linear response in r²SCAN predicts that CuHfZr (I4mm) has an EPC constant λ of 0.36.

r2SCAN gives MoSb2Zr6 (P-62m) an intrinsic resistivity at 300 K of 137.8 micro-ohm cm.

PBEsol predicts that AsBaCa (I4/mmm) has an intrinsic resistivity at 300 K of 54.6 micro-ohm cm.

isotropic Eliashberg theory in PBEsol gives KZn2As2 (I4/mmm) a T_c (isotropic Migdal–Eliashberg) of 0.0 K.

r2SCAN gives Na2Li4Br3Cl3 (P3m1) a hydrostatic piezoelectric coefficient d_h of 2.6 pC/N, a lowest principal piezoelectric d coefficient (E ∥ polar axis) of -5.0 pC/N, a maximum shear-mode piezoelectric charge coefficient of 32.0 pC/N and a highest piezoelectric coupling k² for thickness-shear vibration of 11.8 %.

r2SCAN gives BCFY4 (R-3m) a largest local moment of 0.35 Bohr magnetons, a saturation magnetisation μ_0M_s of 0.00 T, an abs((N_↑ − N_↓)/(N_↑ + N_↓)) at E_F of 0.0 % and an energy of the lowest non-ferromagnetic order relative to the ferromagnetic state of -25 meV per magnetic atom.

r²SCAN+D4 predicts that AgI (P6_3/mmc) has a volume of 31.5 A^3/atom. Measurements on AgI (P6mm) find a volume of 34.45 Å³/atom (diffraction).

r²SCAN+rVV10 predicts that BHLaNi (P4/nmm) has a calculated bandgap energy of 0.00 eV.

r2SCAN gives As4KPd3 (P6/mmm) a magnetic moment of 0.00 μB per atom.

HSE06 predicts that ClI2Rh (Cmc2_1) has a calculated minimum vertical gap between the valence and conduction bands of 1.95 eV.

r2SCAN predicts that I4PbSn (P2/m) has a m_h* along the heaviest direction of 1.48 m_e, a vertical energy spacing from the valence band edge to the next band below of 1.03 eV, a minimum energy separation to the next conduction band for states near the CBM of 0.62 eV, a smallest energy separation to the next band among states near the valence band maximum of 0.46 eV, a splitting between the spin-up and spin-down conduction band minima of 0.00 eV and an energy separation between the VBM and the opposite-spin valence band edge of 0.00 eV.

PBEsol gives NiAs-type BiNi an enthalpy of formation of -0.05 eV per atom. In experiments on it, the formation enthalpy is -7.4 kJ/mol (298.15 K, solution calorimetry in liquid Bi).

PBEsol, for one domain at 0 K predicts that CH2N2 (Fdd2) has a magnitude of the longitudinal piezoelectric coefficient d_33 along c of 1.0 pC/N.

r²SCAN+D4 gives BiBr2Sb (C2/m) a magnetic moment of 0.00 μB per atom.

G₀W₀@r²SCAN (with r²SCAN's spin-orbit coupling added) gives Cl3Rb (R-3m) a calculated spin-orbit-corrected G0W0 minimum direct gap of 5.54 eV and a calculated minimum direct gap minus fundamental gap from G0W0 with spin-orbit coupling of 0.22 eV.

HSE06 predicts that ordered CsBr0.5Cl2.5 (P2_1/c) has a calculated minimum vertical gap between the valence and conduction bands of 4.17 eV and a D_calc of 2.65 g/cm^3.